Calculations on the holmium silver telluride HoAgTe₂ (space group No. 113) with HSEsol (remark: 4f levels left out) yield a calculated electronic band gap of 1.41 eV.
Calculations on EuYSi₄N₇ (space group No. 186) with r2SCAN meta-GGA yield a calculated electronic band gap of 0.97 eV.
Experiment gives Hg0.2Cd0.8Te (alloy, F-43m) a band gap of 1.05 eV (300 K, optical transmission). Calculations on ordered Hg₀.₂Cd₀.₈Te (space group No. 160) with HSE06 hybrid DFT yield a calculated electronic band gap of 0.98 eV.
With HSE06 hybrid DFT, we obtain for C4H7AsO2S2 (space group P212121) a calculated electronic band gap of 4.58 eV.
With r2SCAN+rVV10, we obtain for PbNb2O6 (space group C2/c) a calculated electronic band gap of 3.19 eV.
Calculations on ordered Mg₀.₇₅Zn₀.₂₅O (space group No. 8) with HSE06 hybrid DFT yield a calculated electronic band gap of 4.32 eV.
Experimentally, CdGa2Se4 (I-4) has a band gap of 2.43 eV (single crystal, photoelectric measurements). With G0W0 with spin-orbit coupling, we obtain for cadmium gallium selenide (space group No. 87) a calculated electronic band gap of 2.23 eV.
With r2SCAN meta-GGA, we obtain for the magnesium titanium nitride MgTiN₂ (space group No. 13) a calculated electronic band gap of 0.70 eV.
Calculations on SrAg2Se2 (space group P-3m1) with HSE06 hybrid DFT yield a calculated electronic band gap of 1.50 eV.
With HSE06 hybrid DFT, we obtain for the potassium thorium molybdenum oxide K₂ThMo₃O₁₂ (space group No. 15) a calculated electronic band gap of 5.04 eV.
With r2SCAN meta-GGA, we obtain for the strontium gold germanide Sr₃Au₄Ge₄ (space group No. 71) a calculated electronic band gap of 0.00 eV.
Calculations on Ba2PrInTe5 (space group Cmc21) with HSE06 hybrid DFT (remark: 4f levels left out) yield a calculated electronic band gap of 1.31 eV.
Calculations on Ag₂CdSiSe₄ (space group No. 121) with HSE06 hybrid DFT yield a calculated electronic band gap of 1.36 eV.
In experiments on Zr3N4 (Pnma), the band gap is 1.8 eV (optical absorption). Calculations on orthorhombic zirconium(IV) nitride with HSE06 with spin-orbit coupling yield a calculated electronic band gap of 1.97 eV.
Calculations on the sodium calcium phosphide NaCaP (space group No. 189) with r2SCAN0 yield a calculated electronic band gap of 2.99 eV.
With HSE06 hybrid DFT, we obtain for the lanthanum hafnium fluoride LaHf₂F₁₁ (space group No. 72) a calculated electronic band gap of 9.05 eV.
Calculations on Nd2MgO4 (space group Pnma) with HSE06 hybrid DFT (remark: 4f levels left out) yield a calculated electronic band gap of 4.35 eV.
Calculations on the copper nickel oxide Cu₂NiO₂ (space group No. 15) with r2SCAN+U yield a calculated electronic band gap of 0.92 eV.
Calculations on NdYCl3 (space group C2/m) with DD-r2SCANH (remark: 4f levels left out) yield a calculated electronic band gap of 1.36 eV.
With r2SCAN+rVV10, we obtain for Sc2In4O9 (space group P-3c1) a calculated electronic band gap of 3.06 eV.
With r2SCANh, we obtain for Ba2InNbO6 (space group Fm-3m) a calculated electronic band gap of 4.94 eV.
With DD-RSH-CAM with spin-orbit coupling, we obtain for orthorhombic dicalcium germanide a calculated electronic band gap of 0.64 eV.
Calculations on the tin molybdenum oxide Sn₂MoO₅ (space group No. 14) with HSE06 hybrid DFT yield a calculated electronic band gap of 2.20 eV.
As measured, Ca2SnO4 (Pbam) has a band gap of 5.05 eV. With DD-RSH-CAM with spin-orbit coupling, we obtain for calcium orthostannate (space group No. 55) a calculated electronic band gap of 5.90 eV.
In the lab, Sr5Ta4O15 (P-3m1) shows a band gap of 4.75 eV (hexagonal, powder). With DD-RSH-CAM with spin-orbit coupling, we obtain for the strontium tantalum oxide Sr₅Ta₄O₁₅ (space group No. 164) a calculated electronic band gap of 5.55 eV.
Calculations on smithsonite (ZnCO3) (space group R-3c) with rev-vdW-DF2 yield a calculated electronic band gap of 3.66 eV.
Calculations on LuZnGaO4 (space group R3m) with r2SCAN0 yield a calculated electronic band gap of 5.24 eV.
Calculations on BaB4O7 (space group Pnma) with HSE06 hybrid DFT yield a calculated electronic band gap of 8.39 eV.
With r2SCAN+rVV10, we obtain for intermetallic MgTc (space group No. 129) a calculated electronic band gap of 0.00 eV.
Calculations on CuAsTe (space group No. 62) with vdW-DF3-opt2 yield a calculated electronic band gap of 0.00 eV.
With an optimally tuned hybrid with spin-orbit coupling, we obtain for the zirconium tin oxide ZrSnO₄ (space group No. 65) a calculated electronic band gap of 4.56 eV.
Calculations on KAsTeO₆ (space group No. 149) with DD-RSH-CAM with spin-orbit coupling yield a calculated electronic band gap of 7.33 eV.